Calculations on Bh CoPt in P-6m2 (at 8 GPa) with MEAM (force field) yield an average volume per atom of 13 Å³/atom. As measured, CoPt (P4/mmm) at ambient pressure has a volume of 13.34 Å³/atom (diffraction).
With DFT-PBEsol, we obtain for zincblende magnesium sulfide an average volume per atom of 23 Å³/atom. In experiments on MgS (Fm-3m), the volume is 17.61 Å³/atom (diffraction).